DFT results

[r²SCAN] orthorhombic barium calcium oxide BaCaO2 (space group Pnma, orthorhombic): net moment = 0.0 μB/atom
[r2SCAN+rVV10] trigonal intermetallic Li3YBi2 (space group P-3m1, trigonal): net moment = 0.0 μB/atom
[HSE] triclinic Sn(SCN)2 (space group P-1, triclinic): calculated band gap = 3.2 eV; vs measured: optical gap 3.37 eV (powder, diffuse reflectance)
[r²SCAN] hexagonal strontium zinc silicide Sr4Zn3Si5(0001) surface (space group P-6m2, hexagonal): surface energy = 1.1 J/m2
[r2SCAN+rVV10] cubic Ba3OTe (space group Pm-3m, cubic): bulk modulus = 45 GPa
[r²SCAN] orthorhombic magnesium cadmium sulfide Mg3CdS4 (space group Pmn21, orthorhombic), temperature: 300: lattice thermal conductivity in its best direction at 300 K by the Boltzmann equation in r2SCAN = 9.47 W/(m K), mean lattice thermal conductivity with one isotope of each element at 300 K by the Boltzmann equation in r2SCAN = 9.15 W/(m K), share of the heat-carrying phonons' scattering that is by four-phonon collisions at 300 K by the Boltzmann equation in r2SCAN = 9.6 %, free path beyond which half of the heat is carried at 300 K by the Boltzmann equation in r2SCAN = 127.3 nm, lattice thermal conductivity along a at 300 K by the Boltzmann equation in r2SCAN = 9.28 W/(m K), lattice thermal conductivity along b at 300 K by the Boltzmann equation in r2SCAN = 7.93 W/(m K)
[r²SCAN] tetragonal intermetallic Fe4GaAl3 (space group P4/mmm, tetragonal): energy of formation = -0.2 eV/atom
[r2SCAN+U] orthorhombic RaCu(PO4)F (space group P212121, orthorhombic): shear modulus = 39 GPa, Young's modulus = 100 GPa